Simulation summary

CrTi<sub>2</sub>O<sub>5</sub> in Pmma, No. 51 | r²SCAN+U | atomic volume 10.9 Å^3/atom; vs experiment: CrTi2O5 (C2/c): volume 10.37 Å³/atom (diffraction)
Zr(HPO3)2 in P-3m1 | r²SCAN+D4 | magnetic moment per atom 0.00 Bohr magnetons per atom
Cs2TaCl6 in Fm-3m | GGA-PBE | atomic volume 33.5 Å^3/atom; vs experiment: volume 30.10 Å³/atom (200 K, diffraction)
Li2MgSnSe4 in P2/m | HSE06 | calculated minimum direct band gap 0.84 eV; vs experiment: Li2MgSnSe4 (orthorhombic diamond-like, Pmn21): band gap 2.62 eV (powder, 300 K, UV-vis-NIR diffuse reflectance)